Compound & Space group & Theory & Result & experiment \\
\hline
Y3Au2Ge4 & C2/m & r2SCAN & plasma frequency 3.11 eV; rms Fermi velocity 4.43 ×10⁵ m/s; resistivity times mean free path 25.9 ×10⁻¹⁶ Ω m²; lowest plasma frequency 2.65 eV; highest plasma frequency 3.69 eV; resistivity times mean free path along best axis 19.6 ×10⁻¹⁶ Ω m² & - \\
K2U2TiTe6 & C2/m, #12 & r²SCAN+rVV10 & states at the Fermi level 0.32 per eV per atom & - \\
Zr5TaSb2 & I4/mcm, #140 & r2SCAN & plasma frequency 2.87 eV; rms Fermi velocity 2.74 ×10⁵ m/s; resistivity times mean free path 19.2 ×10⁻¹⁶ Ω m²; lowest plasma frequency 1.79 eV; highest plasma frequency 4.27 eV; resistivity times mean free path along best axis 9.08 ×10⁻¹⁶ Ω m² & - \\
TlIn2F7 & Cmmm, #65 & r2SCAN & electrons per atom (filled shells, In 5p) 0.5; band centre from the valence band top (filled shells, In 5p) -3.73 eV; electrons per atom (filled shells, F 2p) 5.6; band centre from the valence band top (filled shells, F 2p) -2.64 eV & - \\
Mn3FeCo4 & P4/mmm, #123 & r2SCAN & unscreened plasma energy of free electrons 4.10 eV; sunlight absorbed by an opaque piece 43 %; daylight through a 10 nm film 21 %; mean interband ε2 from 800 to 2500 nm 30 & - \\
TaFe4B2 & Cmmm, #65 & r2SCAN & net spin moment (with spin-orbit coupling) 9.34 μB per formula unit & - \\
Ca3MoO6 & C2/m, #12 & r2SCAN & bulk over shear modulus 2.34; longitudinal sound speed 7.10 km/s; transverse sound speed 3.70 km/s; mean sound speed 4.14 km/s; Debye temperature 525 K; minimum lattice thermal conductivity 1.5 W/(m K) & - \\
TaMo3B2C2 & Amm2, #38 & r2SCAN & bulk modulus 331 GPa & - \\
Y2Cu & Pnma, #62 & r2SCAN & colour CIELAB (L*) 77; colour CIELAB (a*) -2; colour CIELAB (b*) 9; colour CIELAB (C*) 9 & - \\
CaAg2F8 & I422, #97 & r²SCAN + spin-orbit coupling & valence spin splitting 0.00 meV; conduction spin splitting 0.00 meV & - \\
Y3Cu2Al & P4/mmm, #123 & r2SCAN & bulk modulus 71 GPa & - \\
CaCuAuGa2 & I-4m2, #119 & r2SCAN & reflectance (450 nm) 54 %; reflectance (550 nm) 70 %; reflectance (633 nm) 72 %; reflectance (650 nm) 71 % & - \\
monoclinic Bi2O3 & - & r2SCAN & elastic constant (C11) 108 GPa; elastic constant (C12) 47.0 GPa; elastic constant (C13) 47.4 GPa; elastic constant (C22) 60.9 GPa; elastic constant (C23) 21.7 GPa; elastic constant (C33) 134 GPa & - \\
Ni4PdPt4 & I4/mmm & r2SCAN & states at the Fermi level per eV per atom of its element (Ni 3d) 1.63; states at the Fermi level per eV per atom of its element (Pd 4d) 0.80; states at the Fermi level per eV per atom of its element (Pt 5d) 0.69 & - \\
Mo3Ru & Pm-3n, #223 & r2SCAN & interband ε2 (3 eV) 25; interband ε2 (5 eV) 15 & - \\
C13H22O5 & P-1 & HSE06 & calculated band gap 6.4 eV & - \\
Pt3Cd & Cmmm & r2SCAN & interband ε2 (3 eV) 10; interband ε2 (5 eV) 5.2 & - \\
C10H11FeN4O3S & P-1 & r²SCAN+rVV10 & distance to the next valence band of its spin 0.01 eV & - \\
Y3GaS & Cmcm, #63 & r²SCAN+rVV10 & electrons per atom (filled shells, S 3p) 4.5; band centre from the Fermi level (filled shells, S 3p) -5.14 eV & - \\
Na8OBr3Cl3 & R-3m, #166 & r²SCAN+rVV10 & distance to the next valence band 0.00 eV & - \\
CaYBiSe4 & P2/m, #10 & r²SCAN+rVV10 & gap slope with pressure -68.2 meV/GPa; calculated gap slope with log volume 3.03 eV; calculated least direct gap slope with log volume 2.26 eV; hydrostatic bulk modulus 44.4 GPa & - \\
PtAgSb6 & C2/m & r²SCAN+rVV10 & resistivity times mean free path along worst axis 30.5 ×10⁻¹⁶ Ω m² & - \\
CsSnBrCl2 & I4/mcm & HSE06 & calculated least direct gap 1.15 eV; calculated band gap with spin-orbit coupling 1.02 eV; calculated least direct gap with spin-orbit coupling 1.02 eV & CsSnBrCl2 (alloy, Pm-3m): band gap 2.42 eV (diffuse reflectance) \\
LaHO & P4/nmm, #129 & r2SCAN & bulk modulus 102 GPa & - \\